{"compound": "monoclinic KLiZnTe2", "space_group": "C2/m, no. 12", "system": "(100) surface, 12.0 Å thick layer", "method": "N12-SX", "computed band gap [eV]": 2.37}
{"compound": "trigonal Ca2MnI6", "space_group": "P-31m, no. 162", "method": "HSEsol", "computed band gap [eV]": 3.96}
{"compound": "orthorhombic Ta5Nb3N8", "space_group": "Amm2, no. 38", "method": "GGA-PBEsol", "computed band gap [eV]": 0.00}
{"compound": "hexagonal LiCl", "space_group": "P63/mmc, no. 194", "system": "(11-20) surface, 10.6 Å thick layer", "method": "GGA-PBEsol", "computed band gap [eV]": 5.98, "experiment": "bulk LiCl (Fm-3m): band gap 9.5 eV (approximate, exciton absorption not clearly separated, optical absorption)"}
{"compound": "Al2PAs", "system": "(110) slab, slab thickness of about 8 Å", "method": "HSE06", "computed band gap [eV]": 1.90}
{"compound": "tetragonal HfCu4Zn4", "space_group": "I4/mmm, no. 139", "system": "(110) surface, 11.9 Å thick layer", "method": "GGA-PBEsol", "computed band gap [eV]": 0.00}
{"compound": "Sr4SbBr5", "space_group": "C2/m", "system": "(010) surface, 9.2 Å film", "method": "HSE06", "computed band gap [eV]": 1.69}
{"compound": "SrPtAuAl5", "space_group": "Imm2", "system": "(100) surface, 10.3 Å film", "method": "HSE06", "computed band gap [eV]": 0.00}
{"compound": "cubic Ir2ZnAl", "space_group": "Fm-3m, no. 225", "system": "(110) surface, 6.3 Å thick layer", "method": "HISS+SOC", "computed band gap [eV]": 0.00}
{"compound": "tetragonal LaPdGeN", "space_group": "P4/nmm, no. 129", "method": "v2-sregTM", "computed band gap [eV]": 0.00}
{"compound": "TiHf2NbC4", "space_group": "R3m", "method": "HSE06", "computed band gap [eV]": 0.00}
{"compound": "Co2Pd6Ni", "space_group": "Fmmm", "system": "(100) surface, 7.6 Å film", "method": "HSE06", "computed band gap [eV]": 0.00}
{"compound": "orthorhombic TiTa", "space_group": "Cmmm, no. 65", "system": "(100) surface, 9.3 Å thick layer", "method": "HSE06", "computed band gap [eV]": 0.00}
{"compound": "monoclinic Y2Al3Si2", "space_group": "C2/m, no. 12", "system": "(100) surface, 5.0 Å thick layer", "method": "HSE06", "computed band gap [eV]": 0.00}
{"compound": "rhombohedral GaAl3P3Bi", "space_group": "R3m, no. 160", "method": "HSE06", "computed band gap [eV]": 0.79}
{"compound": "Ni2GaP", "system": "(010) slab, slab thickness of about 8 Å, surface indexed in the ordered cell", "method": "HSE06", "computed band gap [eV]": 0.00}
{"compound": "monoclinic La2FeCoCGe2", "space_group": "Cm, no. 8", "system": "(010) surface, 6.0 Å thick layer", "method": "HSE06", "computed band gap [eV]": 0.00}
{"compound": "monoclinic Mg3Pb3Cu4In4", "space_group": "C2/m, no. 12", "method": "GGA-PBEsol", "computed band gap [eV]": 0.00}
{"compound": "orthorhombic Cs2Se3", "space_group": "Cmc21, no. 36", "method": "mBJ", "computed band gap [eV]": 1.55}
{"compound": "HfCoAl2", "system": "(001) slab, ≈13-Å-thick layer with the outermost Al substituted by In, indices in the ordered crystal's lattice basis", "method": "r²SCAN", "computed band gap [eV]": 0.00}
{"compound": "Au6Ag5In", "system": "(001) film, about 12 Å thick ({110} on the underlying tetragonal axes), with Hg for the outermost Au", "method": "LDA (VWN)", "computed band gap [eV]": 0.00}
{"compound": "tetragonal WFe2Al", "space_group": "P4/mmm, no. 123", "method": "PBEsol+DMFT", "computed band gap [eV]": 0.00}
{"compound": "Co2Ge", "space_group": "Pnma", "system": "(100) surface, 4.9 Å film", "method": "HSE06", "computed band gap [eV]": 0.00, "experiment": "bulk Co2Ge (hexagonal, P63/mmc): band gap 0 eV (metallic, no gap)"}
{"compound": "tetragonal Ti2MoSb", "space_group": "P4/mmm, no. 123", "system": "(110) surface, 7.2 Å thick layer", "method": "optB88-vdW", "computed band gap [eV]": 0.00}
{"compound": "orthorhombic FeAl", "space_group": "Imma, no. 74", "system": "(010) surface, 8.0 Å thick layer", "method": "r²SCAN+rVV10", "computed band gap [eV]": 0.00, "experiment": "bulk FeAl (Pm-3m): band gap 0 eV (metallic, no gap)"}
{"compound": "monoclinic CsInBr2", "space_group": "C2/c, no. 15", "method": "LAK", "computed band gap [eV]": 2.54}
{"compound": "cubic Sr2UNiO6", "space_group": "Fm-3m, no. 225", "method": "HSE06", "computed band gap [eV]": 3.19}
{"compound": "tetragonal MnFePtNi3", "space_group": "P4mm, no. 99", "system": "(110) surface, 7.4 Å thick layer", "method": "HSE06", "computed band gap [eV]": 0.00}
{"compound": "Mn2IrSi", "space_group": "F-43m", "system": "(110) surface, 6.1 Å film", "method": "HSE06", "computed band gap [eV]": 0.00}
{"compound": "monoclinic TaNb2W8", "space_group": "C2/m, no. 12", "system": "(001) surface, 6.9 Å thick layer", "method": "HSE06", "computed band gap [eV]": 0.00}
{"compound": "tetragonal ZnAl3", "space_group": "P4/mmm, no. 123", "system": "(110) surface, 4.0 Å thick layer", "method": "r²SCAN", "computed band gap [eV]": 0.00}